## thortveitite-type In2Ge2O7 in C2/m, -2% uniaxial strain along [010]
HSE06@PBE results
theoretical bandgap: 3.76 eV
lab value: unstrained In2Ge2O7 (C2/m): band gap 4.43 eV

## Au$_2$GaAl$_3$ in Pmmm
PBE+D3(BJ) results
volume: 18.6 Å³/atom

## monoclinic hafnium(IV) oxide in P2$_1$/c, +1.5% equibiaxial strain in (001)
PBEsol results
volume: 11.5 Å³/atom
lab value: unstrained HfO2 (P21/c): volume 11.53 Å³/atom (diffraction)

## zinc-blende gallium(III) antimonide, +3% equibiaxial strain in (001)
RPBE+D3 results
remark: without LO-TO splitting
top zone-centre optical mode: 208 cm^-1
lab value: GaSb (F-43m): highest zone-centre phonon 226 cm⁻¹ (by Raman scattering, on a bulk sample)

## TiCoPtCu in Pmmm
EAM (force field) results
remark: doubtful: it relaxed to a cell whose proportions differ from the given one's by over 8%
bulk modulus B$_0$: 172 GPa

## beta-indium(II) selenide in P6$_3$/mmc
HSE06@PBE results
theoretical min. direct gap: 0.990 eV
lab value: band gap 1.34 eV (single crystal, 17 K, optical absorption edge)

## LiCd in Fd-3m, in the LiAl lattice
PET-OMat-S (machine-learned potential) results
lowest optical-branch frequency at the BZ center (negative for an imaginary mode): 157.9 cm^-1

## 1T-iron dichloride
rev-vdW-DF2 results
density of electronic states g(E) within roughly 0.2 eV on either side of the Fermi level: 0.806 states/eV per atom
⟨v$_F$⟩: 1.482 10⁵ m/s
spin polarization around the Fermi energy: -100 %
highest spin moment of any atom: 3.498 μ_B
lab value: FeCl2 (CdCl2 type, R-3m): ordered moment 4.5 μB (for Fe, extrapolated to 0 K)

## antifluorite K2Se in Fm-3m, -1.5% biaxial strain in the (001) plane
GW (G0W0@PBE) results
theoretical bandgap: 3.85 eV

## LiNbS3 in R3c
HSE06@PBE results
theoretical min. direct gap: 2.000 eV

## sodium tetrathioarsenate in P-43m, in the Na$_3$TaS$_4$ lattice
PBEsol results
remark: without LO-TO splitting
top zone-centre optical mode: 412 cm^-1

## Mg4Cr3B5 in C2/m
PBE results
volume: 14.2 Å³/atom